Computed values

* tetragonal Zn3Rh4As in I4/mmm, no. 139: HSE06 density of states within about 0.2 eV of the Fermi energy 0.157 states/eV per atom
* Hf2MnTe4 in C2/m: r²SCAN density of states within about 0.2 eV of the Fermi energy 0.415 states/eV per atom, spin polarization near E_F 3.52 %, maximum site-projected spin moment 4.153 Bohr magnetons
* D019 InTi3 in P63/mmc, no. 194: LDA density of states within about 0.2 eV of the Fermi energy 1.058 states/eV per atom
* orthorhombic ordered Ta0.5Nb0.5 in Pmm2, no. 25: HSE06 density of states within about 0.2 eV of the Fermi energy 1.133 states/eV per atom
* hexagonal SnMn3 in P63/mmc, no. 194: HISS density of states within about 0.2 eV of the Fermi energy 0.390 states/eV per atom, spin polarization near E_F -36.94 %, maximum site-projected spin moment 3.781 Bohr magnetons [experiment: ordered moment = 3 μB (for Mn, by neutron diffraction)]
* orthorhombic Mo7Ta in Immm, no. 71: N12 density of states within about 0.2 eV of the Fermi energy 0.556 states/eV per atom
* cubic Pd7Hf in Fm-3m, no. 225, at a pressure of 6 GPa: HSE06 density of states within about 0.2 eV of the Fermi energy 0.342 states/eV per atom
* tetragonal SbPSe in P4/nmm, no. 129: HSE06 (remark: doubtful: it relaxed to a cell whose proportions differ from the given one's by over 8%) density of states within about 0.2 eV of the Fermi energy 0.397 states/eV per atom
* Cd3MgS3Se in P4/mmm: PBEsol density of states within about 0.2 eV of the Fermi energy 0.109 states/eV per atom, arithmetic mean of the Voigt and Reuss shear moduli 38.95 GPa, E_Hill 100.6 GPa, single-crystal elastic constant C11 141.8 GPa, single-crystal elastic constant C12 50.47 GPa, single-crystal elastic constant C13 49.51 GPa
* TaAg2Cu in P4/mmm: PBEsol density of states within about 0.2 eV of the Fermi energy 0.543 states/eV per atom, average v_F 5.478 10⁵ m/s
* face-centered cubic ruthenium, +1% equibiaxial strain in (111): LDA density of states within about 0.2 eV of the Fermi energy 1.049 states/eV per atom, average v_F 6.972 10⁵ m/s, strain energy per atom 6.005 meV atom⁻¹, mean in-plane stress (negative in compression) 7.436 GPa
* CoPtPd2Si5 in P3m1: OFR2 density of states within about 0.2 eV of the Fermi energy 0.372 states/eV per atom
* W4Mo3 in I4/mmm, +1% uniaxial strain along [110]: TASK (remark: doubtful) density of states within about 0.2 eV of the Fermi energy 0.415 states/eV per atom
* Ti2PtSe6 in C2/m, at 4.5 GPa: LDA density of states within about 0.2 eV of the Fermi energy 0.293 states/eV per atom
* tetragonal PtPd2V3 in P4/mmm, no. 123: LDA density of states within about 0.2 eV of the Fermi energy 0.882 states/eV per atom
* hexagonal SnAl3IrY3Ge in P-6, no. 174, +1.5% [11-20] uniaxial strain: HISS density of states within about 0.2 eV of the Fermi energy 0.202 states/eV per atom